Simulation summary

When Tl3VS4 in I-43m is calculated with MS2, the V/N is 26.8 A^3/atom. In experiments on Tl3VS4 (I-43m), the volume is 26.41 Å³/atom (diffraction).
We ran revPBE on LaO4P in P2_1/c and found that its K_0 is 90 GPa. As measured, LaO4P (P21/c) has a bulk modulus of 99 GPa (monazite).
We ran DFT-LDA on FePS3 in C2/m (remark: without LO-TO splitting) and found that its highest-frequency Γ mode without LO–TO splitting is 476 cm^-1. Measurements on it find a highest zone-centre phonon of 579 cm⁻¹ (single crystal, 295 K, Raman).
We ran revPBE+D3 on γ-Bi2O6W and found that its lattice parameter a is 5.484 angstrom, its b is 16.494 angstrom and its lattice parameter c is 5.474 angstrom. In the lab, it shows a = 5.434, b = 16.426, c = 5.456 Å (powder XRD, on the paper's own axes).
We ran HSEsol on EuCdGeSe4 in Ama2 and found that its lattice parameter a is 10.709 angstrom, its b is 10.580 angstrom and its lattice parameter c is 6.622 angstrom. In experiments on EuCdGeSe4 (Ama2), a = 10.752, b = 10.627, c = 6.674 Å (293 K, X-ray diffraction, on the paper's own axes).
We ran an optimally tuned hybrid with spin-orbit coupling on BaOSZn in Cmcm (on the r2SCAN structure) and found that its calculated smallest valence-to-conduction band separation at the same k-point is 4.45 eV.
We ran HSEsol on YBCO (Ba2YCu3O7) and found that its formation enthalpy is -1.94 eV per atom. When it is measured, the formation enthalpy is -2660 kJ/mol (solution calorimetry).
We ran r²SCAN+U on infinite-layer LaNiO2 and found that its C33 is 256 GPa, its C44 is 43.4 GPa and its C66 is 95.1 GPa.